CaMg₂Bi₂ [P-3m1, #164] by B3LYP -> lattice parameter along the a axis 4.788 angstrom, lattice constant c 7.827 angstrom; vs experiment: a = 4.724, c = 7.651 Å (173 K, diffraction)